Computed values

Within DFT-HSE06, PaCF (R-3m) is found to have a theoretical E_gap of 1.4 eV. Within DFT-HSE06, MgPtAu2O4 (P2/m) is found to have a theoretical E_gap of 0.8 eV. Within DFT-r2SCAN, rhombohedral lanthanum aluminum oxide is found to have a theoretical E_gap of 4.4 eV. In the lab, LaAlO3 (R-3c) shows a band gap of 5.6 eV (perovskite). Ca5ZnO6 (C2/m) was studied in DD-r2SCANH with spin-orbit coupling, where its theoretical E_gap equals 6.5 eV. Sn(OH)Cl (C2/m) was studied in an optimally tuned hybrid with spin-orbit coupling, where its theoretical E_gap equals 4.2 eV. Within DFT-HSE06, Rb2PdTe2 (Immm) is found to have a theoretical E_gap of 1.1 eV. the barium magnesium bismuth fluoride BaMgBiF (P4/nmm, No. 129) was studied in r2SCAN+rVV10, where its theoretical E_gap equals 1.4 eV. Experimentally, it has a band gap of 0.9 eV (LaOAgS-type (1111) tetragonal, powder, diffuse reflectance). Within DFT-HSE06, Cu2ZnSnTe3Se (Cm, No. 8) is found to have a theoretical E_gap of 0.5 eV. the iron gallium selenide FeGa2Se4 (P-3m1, No. 164) was studied in DFT-HSE06, where its theoretical E_gap equals 1.2 eV. Within DFT-r2SCAN, AgInGeSe4 (I-4, No. 82) is found to have a theoretical E_gap of 1.3 eV. When AgInGeSe4 (tetragonal) is measured, the band gap is 1.58 eV. Within DFT-HSE06, the beryllium vanadium sulfide BeVS3 (Cmc21, No. 36) is found to have a theoretical E_gap of 1.5 eV. the magnesium cadmium telluride Mg2CdTe3 (Cmc21, No. 36) was studied in DFT-r2SCAN, where its theoretical E_gap equals 2.5 eV.